First-principles data

Task: estimate the PBE+D3(BJ) result for HfSiO4 (F-43m, #216) (-3.6% uniaxial deformation along [111]).
Answer: volume per atom 23.1 Å³ per atom
Experimentally, unstrained HfSiO4 (I41/amd) has a volume of 10.73 Å³/atom (diffraction).

Q: What does DFT (PBE) give for VB2 (P6_3/mmc, #194)?
A: The volume per atom is 8.4 Å³ per atom.
In the lab, VB2 (P6/mmm) shows a volume of 7.82 Å³/atom (diffraction).

Task: estimate the optB88-vdW result for hexagonal-diamond Ge (P63/mmc).
Answer: volume per atom 24.4 Å³ per atom
Measurements on Ge (Fd-3m) find a volume of 22.64 Å³/atom (298 K, diffraction).

Q: What does PET-MAD-S 1.6+D3(BJ) (machine-learned potential) give for Na3LiS4 (P-3m1) (+1.2% biaxial strain in the (0001) plane)?
A: The volume per atom is 20.3 Å³ per atom.

Q: What does MACE-MPA-0 (machine-learned potential) give for RhCo3 (Pmm2) (-1.5% uniaxial strain along [001])?
A: The volume per atom is 11.8 Å³ per atom.

Q: What does MACE-MPA-0 (machine-learned potential) give for Na2PdI6 (I4/mmm) (remark: doubtful: it relaxed to a cell whose proportions differ from the given one's by over 8%)?
A: The volume per atom is 36.9 Å³ per atom.

Task: estimate the DFT (r2SCAN) result for rutile (TiO2) (ε_biax = -1% in the (001) plane).
Answer: volume per atom 10.3 Å³ per atom
Experimentally, unstrained TiO2 (P42/mnm) has a volume of 10.38 Å³/atom (diffraction).

Q: What does PET-MAD-S 1.6 (machine-learned potential) give for Rb4GaNbF12 (P-3m1)?
A: The volume per atom is 17.1 Å³ per atom.

Task: estimate the DFT (PBE) result for NiWZr (Imma, #74) (magnetic moments reversed on every other (110) plane).
Answer: volume per atom 16.5 Å³ per atom

Q: What does DFT (PBE) give for Be (P6_3/mmc, #194) (pressure: 16 GPa)?
A: The volume per atom is 7.2 Å³ per atom.
As measured, Be (P63/mmc) at ambient pressure has a volume of 8.11 Å³/atom (diffraction).

Q: What does PBE+U give for CrCuCs3O4 (Amm2, #38)?
A: The volume per atom is 22.0 Å³ per atom.

Q: What does RPBE give for orthorhombic NiSi (Pnma, #62)?
A: The volume per atom is 12.5 Å³ per atom.
As measured, it has a volume of 12.15 Å³/atom (diffraction).

Q: What does DFT (PBEsol) give for Pb3SnGe4 (P-43m, #215)?
A: The volume per atom is 30.6 Å³ per atom.

Q: What does PET-OMat-S (machine-learned potential) give for Al4Ni3Pt (Pm, #6)?
A: The volume per atom is 13.0 Å³ per atom.

Task: estimate the PET-MAD-S 1.6 (machine-learned potential) result for NbTi2ZrN4 (Cmmm, #65).
Answer: volume per atom 10.6 Å³ per atom

Task: estimate the MACE-MPA-0 (machine-learned potential) result for TiLuGe (P4/nmm, #129).
Answer: volume per atom 19.8 Å³ per atom